Calculated properties

Q: What does DFT-r2SCAN give for Mn6Ti3Sc3Ge4Si2 (P-62m, No. 189)?
A: The cell volume per atom is 15.6 A^3/atom.

Task: estimate the r2SCAN+U result for AuCuAgRb4F11 (P4_2/mmc, No. 131).
Answer: cell volume per atom 17.9 A^3/atom

Q: What does DFT-r2SCAN give for Zr2Si (P-62m, No. 189)?
A: The cell volume per atom is 19.8 A^3/atom.
When Zr2Si (I4/mcm) is measured, the volume is 19.39 Å³/atom (diffraction).

Q: What does DFT-r2SCAN give for Mg3ZrO5 (Cmcm)?
A: The cell volume per atom is 10.0 A^3/atom.